Simulation summary

## distrontium germanide (Sr2Ge) in Fm-3m, no. 225, -0.5% uniaxial strain parallel to [111]
AM05 results
theoretical lowest direct band-gap energy E_dir: 1.048 eV

## GeSi5 in I-4m2, at 2 GPa
GFN1-xTB (tight binding) results
theoretical lowest direct band-gap energy E_dir: 0.447 eV

## RbKSc2S4 in P-6m2
DSH results
theoretical lowest direct band-gap energy E_dir: 4.619 eV

## In2IClBr4 in P1, no. 1
r2SCANh+SOC results
theoretical lowest direct band-gap energy E_dir: 3.331 eV

## LiGaSeS in I212121, -1.5% biaxial strain in the (001) plane
GW (G0W0@HSE06) results
theoretical lowest direct band-gap energy E_dir: 4.522 eV

## FeSeS in Pmn2_1, no. 31, sheared by +2.25% between the [010] and [001] axes
r2SCAN results
theoretical lowest direct band-gap energy E_dir: 1.357 eV

## Al3NAs2 in I-4m2, no. 119, at a pressure of 4 GPa
HSEsol results
theoretical lowest direct band-gap energy E_dir: 1.044 eV

## AlGaSe5 in I-4, no. 82, at a pressure of 0.5 GPa
HSE12s results
theoretical lowest direct band-gap energy E_dir: 2.507 eV

## MgBeZn2O4 in I-42m, no. 121
r2SCAN results
theoretical lowest direct band-gap energy E_dir: 2.774 eV

## Ag2InGaSe4 in I-4, no. 82
SCAN results
theoretical lowest direct band-gap energy E_dir: 0.502 eV
lab value: AgGa0.5In0.5Se2 (alloy, I-42d): band gap 1.4 eV (optical transmission edge)

## Ag2HgGeS3Se in Cm, no. 8
HSE12s results
theoretical lowest direct band-gap energy E_dir: 1.204 eV
modulus of rigidity (Hill average): 18.14 GPa
E_Hill: 49.01 GPa
Hill-averaged Poisson ratio: 0.350
aggregate compressional wave velocity V_P: 3.715 km/s
polycrystalline transverse sound velocity: 1.782 km/s

## Ac3O4Br in P4/mmm
r2SCAN results
theoretical lowest direct band-gap energy E_dir: 3.110 eV

## Mg2ZnAs2 in P3m1, -2.25% biaxial strain in the (0001) plane, other dimensions held
HSE12s results
theoretical lowest direct band-gap energy E_dir: 1.889 eV

## ScCuSe2 in C2/m, no. 12
HSE06 results
theoretical lowest direct band-gap energy E_dir: 1.640 eV

## InGaAl2N4 in P-42m, no. 111
SOGGA11-X results
theoretical lowest direct band-gap energy E_dir: 5.061 eV

## CdAlAsSe in R3m, no. 160
M06-2X results
theoretical lowest direct band-gap energy E_dir: 4.245 eV

## Sc2InGaN4 in Amm2, -1.2% uniaxial strain along [100]
HSE06 results
theoretical lowest direct band-gap energy E_dir: 3.130 eV

## GaAl3As3Sb in P3m1, no. 156, (0001)-plane biaxial strain: +2.4%, cell clamped out of plane
HSE06 results
theoretical lowest direct band-gap energy E_dir: 0.730 eV
energy relative to the unstrained structure: 14.09 meV/atom
avg. in-plane stress (+ = tension): 3.645 GPa

## GaAlB2P4 in Amm2, no. 38, at the lattice parameters of GaAlB2As4
HSE06 results
theoretical lowest direct band-gap energy E_dir: 1.803 eV

## Pb3ZnS2Se2 in R3m, on the lattice of Pb3CdS2Se2
HISS results
theoretical lowest direct band-gap energy E_dir: 1.362 eV

## ZnHfN2 in P3m1, no. 156
B1WC results
theoretical lowest direct band-gap energy E_dir: 3.705 eV

## lithium hydrogen selenide (LiHSe) in Cc, no. 9
PBEsol results
theoretical lowest direct band-gap energy E_dir: 2.607 eV

## bismuth sodium titanate (NaBiTi2O6) in R3, no. 146
HSE03+SOC results
theoretical lowest direct band-gap energy E_dir: 3.804 eV
lab value: NaBiTi2O6 (alloy, R3c): band gap 3.26 eV (diffuse reflectance)

## Ca2OS in R-3m, no. 166
MGGAC results
theoretical lowest direct band-gap energy E_dir: 3.823 eV

## BaPtSe6 in P-1, no. 2
GW (G0W0@HSE06) results
theoretical lowest direct band-gap energy E_dir: 2.393 eV

## H2HgNCl in Pmma, no. 51, -0.5% uniaxial strain parallel to [010]
DD-r2SCANH results
theoretical lowest direct band-gap energy E_dir: 5.086 eV

## CaAgSb in P6_3mc, no. 186
r2SCANh results
theoretical lowest direct band-gap energy E_dir: 1.281 eV

## Y2ScInN4 in P4mm, no. 99, (001) biaxial strain, ε = -1%
SCAN results
theoretical lowest direct band-gap energy E_dir: 0.829 eV

## CaMg2Bi2 in P-3m1, no. 164, at a pressure of 1 GPa
PBEsol+D3 results
theoretical lowest direct band-gap energy E_dir: 0.545 eV

## palladium diphosphide (PdP2) in C2/c, no. 15, -2.4% [001] uniaxial strain, lateral dimensions fixed
HSE06 results
theoretical lowest direct band-gap energy E_dir: 1.528 eV
energy relative to the unstrained structure: 11.73 meV/atom
uniaxial stress (tension positive): -9.505 GPa

## Mg2Si in Fm-3m, +3% biaxial strain in the (110) plane
HLE17 results
theoretical lowest direct band-gap energy E_dir: 1.801 eV
lab value: unstrained Mg2Si (fluorite, Fm-3m): smallest direct gap 2.1 eV (Γ15 to Γ1 transition, from optical spectra)

## tin disulfide (SnS2) in Fd-3m, no. 227, -2.4% uniaxial strain parallel to [001]
HSE06 results
theoretical lowest direct band-gap energy E_dir: 2.093 eV
energy relative to the unstrained structure: 2.195 meV/atom
uniaxial stress (tension positive): -1.214 GPa
lab value: unstrained SnS2 (P-3m1): smallest direct gap 2.88 eV (optical measurement)